hafnium nickel silicide HfNi2Si2 [No. 139], (100) facet, 5.6 Å film
functional: GGA-PBEsol
surface energy γ: 2.5 J/m^2

wurtzite InN [No. 186], germanium-on-nitrogen substitution, 1 in 18
functional: HSE03
remark: doubtful: the moment doesn't fit the electron count, so bands are partly filled on this k-mesh
calculated electronic gap between occupied and empty levels: 0.000 eV
total spin moment per cell: 1.25 μB
largest local spin magnetic moment μ_spin: 0.234 μB

ordered In0.8Ga0.2As0.8Sb0.2 [No. 8], neutral arsenic-site vacancy (site 3 of 4), 30-atom cell
functional: GGA-PBEsol
mean outward relaxation of the nearest neighbours around the defect: -0.325 Å
largest host-atom relaxation distance: 0.527 Å

ClOV [No. 59], free-standing 2D crystal, 1 layer
functional: r2SCAN+rVV10
ionization energy: 5.6 eV

gallium aluminum nitride GaAl2N3 [No. 8], neutral nitrogen-site vacancy (site 3 of 6), 36-atom cell
functional: GGA-PBE
remark: doubtful: the moment doesn't fit the electron count, so bands are partly filled on this k-mesh
calculated largest spacing between adjacent energy levels near the Fermi level: 2.003 eV
calculated electronic gap between occupied and empty levels: 0.000 eV
measured: GaAl2N3 (alloy, P63mc): band gap = 4.87 eV (film, optical transmittance and reflectance)

(010)-oriented HfO4Si surface [No. 65], 6.5 Å film
functional: revPBE
remark: doubtful: it includes the strain energy of another functional's geometry
surface energy γ: 0.7 J/m^2

α-PbO2-type GeO2 [Pbcn], (100) surface, 8.6 Å film
functional: r²SCAN
surface energy γ: 1.8 J/m^2

3R-InSe, free-standing 2D crystal, 2 layers
functional: PBE+D3(BJ)
mh* (harmonic average over directions): 1.852 m_0